DFT results

We ran revTPSS on hexagonal hafnium silicate (P6$_{3}$mc) and found that its volume per atom is 23.2 Å³/atom. In experiments on HfSiO4 (I41/amd), the volume is 10.73 Å³/atom (diffraction).
When rock-salt zinc oxide (Fm$\bar{3}$m) is calculated with LDA, the volume per atom is 9.3 Å³/atom. Measurements on ZnO (P63mc) find a volume of 11.90 Å³/atom (293 K, diffraction).
We ran PET-OMat-S+D3(BJ) (machine-learned potential) on Bi2S3 (C2/m) and found that its volume per atom is 25.5 Å³/atom. Measurements on Bi2S3 (Pnma) find a volume of 25.35 Å³/atom (diffraction).
When monoclinic LiSrB$_{3}$S$_{6}$ (Cc) is calculated with PET-OMAD-S (machine-learned potential), the volume per atom is 20.4 Å³/atom. As measured, it has a volume of 20.75 Å³/atom (diffraction).
We ran GGA-PBEsol on tetragonal Pt$_{2}$Cu$_{2}$Te$_{3}$S (I4/mmm) and found that its volume per atom is 19.0 Å³/atom.
When rhombohedral Ba$_{2}$SrPt$_{3}$Sb$_{3}$ (R32) is calculated with GGA-PBEsol, the volume per atom is 28.0 Å³/atom.
When tetragonal K$_{5}$NaAu$_{2}$O$_{2}$ (I4/mmm) is calculated with MACE-MPA-0 (machine-learned potential), the volume per atom is 27.6 Å³/atom.
When tetragonal CaMgSe$_{2}$ (P4/mmm) is calculated with GGA-PBEsol, the volume per atom is 23.0 Å³/atom.
We ran PET-OMat-S (machine-learned potential) on trigonal Ga$_{2}$PAs (P3m1) and found that its volume per atom is 22.3 Å³/atom.
When RhRu3 (P-6m2) is calculated with GGA-PBEsol, the volume per atom is 13.4 Å³/atom.
We ran MACE-MPA-0 (machine-learned potential) on InScO3 (C2/m) and found that its volume per atom is 13.0 Å³/atom.
When InGaO3 (R-3) is calculated with GGA-PBEsol, the volume per atom is 11.1 Å³/atom. When InGaO3 (P63/mmc) is measured, the volume is 11.42 Å³/atom (diffraction).
We ran PET-MAD-S 1.6+D3(BJ) (machine-learned potential) on orthorhombic TiF$_{2}$Cl$_{2}$ (Cmmm) and found that its volume per atom is 22.6 Å³/atom.
We ran PET-OMat-S (machine-learned potential) on orthorhombic Nb$_{2}$CN (Imm2) and found that its volume per atom is 11.4 Å³/atom.
We ran GGA-PBE on trigonal Zr$_{2}$CN (P$\bar{3}$m1) and found that its volume per atom is 12.6 Å³/atom.
When FeSi-type RuGe is calculated with GGA-PBEsol, the volume per atom is 14.1 Å³/atom.
When monoclinic ZrWO$_{4}$ (Pc) is calculated with SevenNet-0 (machine-learned potential), the volume per atom is 12.0 Å³/atom.
When tetragonal ZrVSi (P4/nmm) is calculated with PET-MAD-S 1.6 (machine-learned potential), the volume per atom is 16.4 Å³/atom. When it is measured, the volume is 16.41 Å³/atom (diffraction).
When orthorhombic zinc metagermanate (Ibam) is calculated with GGA-PBE, the volume per atom is 14.4 Å³/atom.
We ran SevenNet-0 (machine-learned potential) on FeNiGeSi (P21) and found that its volume per atom is 11.9 Å³/atom.
We ran GGA-PBE on Ir2PtAl4 (C2/m) and found that its volume per atom is 17.6 Å³/atom.
We ran GGA-PBEsol on orthorhombic AlInGaPSb$_{2}$ (C222$_{1}$) and found that its volume per atom is 27.4 Å³/atom.
When tetragonal ZrGeSb (P4/nmm) is calculated with LDA, the volume per atom is 20.2 Å³/atom.
When rhombohedral yttrium indium oxide (R3c) is calculated with GGA-PBE, the volume per atom is 14.0 Å³/atom. When YInO3 (P63cm) is measured, the volume is 13.86 Å³/atom (diffraction).
When tetragonal NaAlGe (P4/nmm) is calculated with GGA-PBE, the volume per atom is 22.1 Å³/atom. In experiments on it, the volume is 21.46 Å³/atom (diffraction).
When K2NiF6 (Fm-3m) is calculated with GGA-PBEsol, the volume per atom is 14.6 Å³/atom.
When tetragonal Al$_{2}$AsP (P$\bar{4}$m2) is calculated with r²SCAN, the volume per atom is 21.6 Å³/atom.
When monoclinic SrCa$_{5}$ (C2/m) is calculated with MACE-MPA-0 (machine-learned potential), the volume per atom is 44.5 Å³/atom.
We ran MACE-MPA-0+D3(BJ) (machine-learned potential) on orthorhombic Cd$_{2}$Zn$_{2}$PbGeO$_{8}$ (Pmm2) and found that its volume per atom is 12.9 Å³/atom.
We ran r²SCAN on orthorhombic Ti$_{2}$PtPdSi$_{2}$ (Pmn2$_{1}$) and found that its volume per atom is 14.7 Å³/atom.
We ran PET-OMat-S (machine-learned potential) on SiGe2C5 (I-42m) and found that its volume per atom is 9.9 Å³/atom.
When rock-salt indium arsenide is calculated with PW91, the volume per atom is 24.3 Å³/atom. As measured, InAs (F-43m) has a volume of 27.79 Å³/atom (diffraction).